First-principles data

YPtSb (yttrium platinum antimonide) [No. 216], under an applied pressure of 2 GPa by GW (G0W0 from PBE) → calculated minimum vertical band gap 0.901 eV; vs observed: YPtSb (F-43m) at ambient pressure: band gap 0.16 eV (high-temperature resistivity)
rhombohedral KO3Nb by GW (G0W0 from PBE) → calculated minimum vertical band gap 4.371 eV
CaF2 [Fm-3m], at 10 GPa by RPBE → calculated minimum vertical band gap 8.100 eV; vs observed: CaF2 (fluorite, Fm-3m) at ambient pressure: smallest direct gap 11.7 eV (single crystal, Γ15-Γ1 interband transition, above exciton peak, reflection spectra)
ordered Ga0.25Al0.75N [No. 115], +3% strain along the [001] axis, no transverse cell relaxation by HSE06@PBE → calculated minimum vertical band gap 4.433 eV; vs observed: Ga0.25Al0.75N (alloy, wurtzite, P63mc): band gap 5.25 eV (film, 300 K, deep-UV photoluminescence)
Zn2CaN2 [No. 164] by PBE → calculated minimum vertical band gap 0.633 eV; vs observed: band gap 1.8 eV (trigonal P-3m1, powder, 300 K, diffuse reflectance)
ZnSiN2 (zinc silicon nitride) [No. 160], under biaxial strain of -0.75% in the (0001) plane by r²SCAN+D4 → calculated minimum vertical band gap 1.252 eV
rocksalt strontium monosulfide, +4.5% shear deformation between [001] and [110] by GW (G0W0 from PBE) → calculated minimum vertical band gap 4.297 eV; vs observed: unstrained SrS (NaCl structure, Fm-3m): smallest direct gap 4.83 eV (2 K, at X)
ordered In0.5Al0.5N [No. 156], (10-10) in-plane biaxial strain of -3.6%, no out-of-plane cell relaxation by GW (G0W0 from PBEsol) → calculated minimum vertical band gap 2.223 eV; vs observed: In0.5Al0.5N (alloy, wurtzite, P63mc): optical gap 2.56 eV (film, sputtered on sapphire, degenerate n-type 10^20-10^21 cm-3, Burstein-Moss shifted)
wurtzite aluminium nitride by GW (G0W0 from PBE) → calculated minimum vertical band gap 5.794 eV; vs observed: band gap 5.9 eV (wurtzite, 300 K)
antifluorite Rb2Se [Fm-3m] by GW (G0W0 from PBEsol) → calculated minimum vertical band gap 3.705 eV
GaY3N4 [No. 115], lattice parameters set to In3GaN4 values by LDA → calculated minimum vertical band gap 1.847 eV
ordered Sc0.5Al0.5N [No. 166], under biaxial strain of +1.6% in the (0001) plane by WC → calculated minimum vertical band gap 2.514 eV
Li2O (dilithium oxide) [No. 225], under an applied pressure of 4 GPa by GW (G0W0 from PBE) → calculated minimum vertical band gap 8.284 eV
AlBaSiH [No. 156] by GW (G0W0 from LDA) → calculated minimum vertical band gap 1.603 eV
Li2CN2 (dilithium cyanamide) [No. 139], +2% [001] uniaxial strain by GW (G0W0 from PBEsol) → calculated minimum vertical band gap 5.966 eV
fluoroperovskite caesium calcium fluoride, under an applied pressure of 6 GPa by LDA → calculated minimum vertical band gap 7.768 eV
ordered Mg0.5Zn0.5O [No. 123], under biaxial strain of +1.2% in the (001) plane by AM05 → calculated minimum vertical band gap 2.666 eV; vs observed: Mg0.5Zn0.5O (alloy, P63mc): band gap 4.5 eV (film)
rocksalt barium monoselenide, -0.5% [110] uniaxial strain by PBEsol+SOC → calculated minimum vertical band gap 1.793 eV; vs observed: unstrained BaSe (NaCl structure, Fm-3m): smallest direct gap 3.66 eV (2 K, at X)
AlGaBP3 [No. 156] by LAK → calculated minimum vertical band gap 1.662 eV
ordered In0.5Ga0.5N [No. 166], +2% [0001] uniaxial strain by GLLB-SC → calculated minimum vertical band gap 1.520 eV; vs observed: In0.5Ga0.5N (alloy, wurtzite, P63mc): band gap 1.75 eV (film, 295 K, optical absorption)
B3 beryllium telluride, under an applied pressure of 2 GPa by LAK → calculated minimum vertical band gap 4.038 eV; vs observed: BeTe (F-43m) at ambient pressure: smallest direct gap 4.1 eV (298 K)
calcite-type gallium orthoborate by vdW-DF-cx → calculated minimum vertical band gap 3.929 eV
GeSiC2 [P-4m2] by GW (G0W0 from PBEsol) → calculated minimum vertical band gap 2.597 eV
Na3As-type trilithium phosphide by r2SCAN → calculated minimum vertical band gap 2.518 eV
cubic strontium difluoride [No. 225], under biaxial strain of -3.6% in the (001) plane by PBE → calculated minimum vertical band gap 6.884 eV
anatase (titanium(IV) oxide), under biaxial strain of +2% in the (001) plane by GW (G0W0 from PBE) → calculated minimum vertical band gap 3.810 eV; vs observed: unstrained TiO2 (anatase, I41/amd): smallest direct gap 3.5 eV
hexagonal zinc telluride [No. 186], +0.8% [0001] uniaxial strain by WC → calculated minimum vertical band gap 1.224 eV; vs observed: ZnTe (P63mc): band gap 2.3 eV (nanostructure, micro-photoluminescence of single nanowires at room temperature)
GeC (germanium carbide) [No. 166], under biaxial strain of -2.4% in the (0001) plane by GFN1-xTB (tight binding) → calculated minimum vertical band gap 1.424 eV
Na2O [Fm-3m] by HSE06 → calculated minimum vertical band gap 3.399 eV
B1 barium monosulfide by HSE06@PBE → calculated minimum vertical band gap 3.170 eV; vs observed: smallest direct gap 3.94 eV (NaCl structure, 2 K, at X)
zinc-blende ZnS [F-43m], at 12 GPa by PBEsol → calculated minimum vertical band gap 2.606 eV; vs observed: ZnS (sphalerite, F-43m): band gap 3.8 eV (p-type)
MgGeN2 (magnesium germanium nitride) [No. 156] by HSE06@PBE → calculated minimum vertical band gap 1.458 eV; vs observed: MgGeN2 (Pna21): band gap 4.28 eV (film, optical transmittance)